Calculated properties

According to PET-MAD-S 1.6 (machine-learned potential), YAlO3 (yttrium orthoaluminate) (space group R-3c) (+1.5% biaxial strain in the (0001) plane, other dimensions held) has a strain energy of 7.635 meV per atom and an average of the two in-plane principal stresses (tension taken as positive) of 7.756 GPa. Experiment gives unstrained GaSe (P-6m2) a volume of 24.14 Å³/atom (diffraction). According to PET-OMAD-S (machine-learned potential), GaSe (gallium selenide) (space group P63/mmc) (+2% biaxial strain in the (11-20) plane) has a V/N of 21 Å^3/atom. At the PBE+D3(BJ) level, SiO2 (silica) (space group P6222) (+2% biaxial strain in the (0001) plane, other dimensions held) shows a strain energy of 8.773 meV per atom and an average of the two in-plane principal stresses (tension taken as positive) of 5.027 GPa. According to PBEsol, TaNbAsP (space group Pmm2) has a longest P bond length in the first coordination shell of 2.548 angstrom. According to GLLB-SC, NaBaZrBiO6 (space group F-43m) (+1% biaxial strain in the (001) plane) (remark: doubtful) has a hole effective mass (harmonic mean over directions) of 1.640 m_0. At the PBE level, ScNb2Co5B2 (space group Cmmm) shows a unit cell dimension a of 12.16 angstrom, a lattice constant b of 12.30 angstrom and a unit-cell parameter c of 3.135 angstrom. Measurements on unstrained GaP (zinc blende, F-43m) find a highest zone-centre phonon of 367.3 cm⁻¹ (300 K, Raman scattering). At the PBEsol level, GaP (gallium phosphide) (space group F-43m) (on the lattice of InP) (remark: without LO-TO splitting) shows a top zone-centre optical mode of 261 cm⁻¹. According to r²SCAN, Ca3HfTi2O9 (space group P-3m1) has a mass per unit volume of 4.891 g/cc, a nearest-neighbor distance averaged over all atoms of 2.070 angstrom, a unit cell dimension a of 5.537 angstrom, a unit-cell parameter c of 6.885 angstrom and an average distance from the Ca site to its 12 nearest neighbors of 2.787 angstrom.